First-principles data

| compound | symmetry | system | experiment | method | remark | result |
|---|---|---|---|---|---|---|
| L12 HfIr3 | - | - | volume 15.23 Å³/atom (diffraction) | optB88-vdW | - | mean atomic volume 15.7 Å³/atom |
| La-Ni-Zn compound LaNi4Zn | Cmmm | at the lattice parameters of LaPd4Zn | - | r²SCAN | - | computed VBM–CBM gap 0.00 eV |
| AlGaV2O8 | Cm | - | - | r²SCAN | doubtful: two programs disagree under PBEsol | mh* (harmonic average over directions) 2.397 m_0 |
| Rh-Au-Zn compound Rh2AuZn3 | Cmmm | - | - | revTPSS | - | N(E) within ~0.2 eV of EF 0.201 states/eV per atom |